compound, symmetry, system, experimental value, theory, remark, result
SrEuMg4Sb4, P2/m, -, -, LDA (VWN), -, maximum spin magnetic moment on a single atom 6.821 μ_B
stannous sulfide (SnS), Pnma, -2% [001] uniaxial strain, "unstrained SnS (orthorhombic, Pnma): smallest direct gap 1.3 eV (approximate)", PBE, -, computed smallest valence-to-conduction band gap at the same k-point 0.849 eV
EuMnO2, R-3m, "(0001) biaxial strain, ε = +1%", -, PBE, not the ground state, cell volume per atom 14 Å³/atom
CaCdO2, P4/mmm, -, -, r²SCAN+rVV10, "doubtful: the k-mesh, or the interpolation on it, may be too coarse", electronic density of states near the Fermi level (within about 0.2 eV) 0.066 states/eV per atom
La2RuAlO6, P4/mmm, -, -, PBE, doubtful, maximum spin magnetic moment on a single atom 0.454 μ_B
Pb2HfTiO6, P4mm, -1.5% biaxial strain in the (100) plane, -, r2SCAN, -, CBM effective mass 0.55 m_e
LaSc2S4Cl, P4/mmm, -, -, HSE06, -, computed smallest valence-to-conduction band gap at the same k-point 1.525 eV
AlGaSe2Te, R3m, -, -, PBE+D3, -, density of states at the Fermi level 0.265 states/eV per atom
TaGe, P6_3/mmc, 4.5 GPa, -, PBEsol+SOC, -, computed band gap Eg 0.0 eV
ordered RuGe0.75Si0.25, R3, -, -, PET-OMat-S (machine-learned potential), without LO-TO splitting, highest optical phonon frequency at Γ 396 cm^-1
cesium lithium lanthanum chloride (Cs2LiLaCl6), P4/mmm, "(001) biaxial strain, ε = -3%", -, PET-MAD-S 1.6 (machine-learned potential), -, cell volume per atom 30 Å³/atom
NbMoN2, P-3m1, -2% [0001] uniaxial strain, -, PET-OMat-S (machine-learned potential), -, strain energy per atom 7.184 meV per atom; stress along the uniaxial loading direction (positive for tension) -10.65 GPa
Y5Si3B, P6_3/mcm, -, -, r2SCAN, -, formation energy from the elements -0.6 eV/atom
GaAl7N8, Pmm2, -, -, SevenNet-0 (machine-learned potential), -, formation energy from the elements -1.3 eV/atom
D022 VPt3, I4/mmm, -, volume 14.36 Å³/atom (diffraction), PET-OMat-S (machine-learned potential), -, cell volume per atom 15 Å³/atom
Pt2AgIn, P4/mmm, -, -, r2SCAN, -, electronic density of states near the Fermi level (within about 0.2 eV) 0.250 states/eV per atom; ⟨vF⟩ 6.430 10⁵ m/s
Bi3SbSe3Te3, R3m, +4.5% shear deformation between [11-20] and [1-100], -, LDA, doubtful: the gap is so narrow that the bands may be crossed or inverted, computed band gap Eg 0.1 eV
Ga2CS, R3m, +1% uniaxial strain along [0001], -, PBE, -, CBM effective mass 0.33 m_e
PbBr2, P42/mnm, +0.5% biaxial strain in the (001) plane, unstrained PbBr2 (Pnma): density 6.66 g/cm³ (given as specific gravity), PBEsol, -, cell length a 7.085 Å; cell parameter along the c axis 4.486 Å; crystallographic density Dx 5.412 g/cm3; average nearest-neighbor distance ⟨dNN⟩ 3.007 Å; minimum distance from Br to its nearest neighbors 3.007 Å; longest Br–X distance (X = first-shell neighbor) 3.007 Å
MnCl2, C2/m, -, -, HSE06, -, computed band gap Eg 4.9 eV
ordered Cd0.5Zn0.5Se, R3m, at the lattice parameters of CdZnS2, "unstrained Cd0.5Zn0.5Se (alloy, F-43m): band gap 2.1 eV (experimental value quoted from Adachi's 2009 compilation)", mBJ, -, computed band gap Eg 2.3 eV
Ta2NbN3, P-62m, 4 GPa, -, SevenNet-l3i5 (machine-learned potential), -, cell volume per atom 11 Å³/atom
Co2Ag3Cu, P2/m, 3 GPa, -, PBEsol, -, cell length a 4.720 Å; lattice parameter b 2.639 Å; cell parameter along the c axis 6.564 Å; crystallographic density Dx 10.27 g/cm3; average nearest-neighbor distance ⟨dNN⟩ 2.567 Å; minimum distance from Co to its nearest neighbors 2.455 Å
MnCoPt2, Pmmm, -, -, MACE-MPA-0 (machine-learned potential), -, shear modulus (VRH average) 88.10 GPa; Hill Young's modulus EH 231.2 GPa; Γ-point frequency of the computational cell's topmost phonon branch 247.2 cm^-1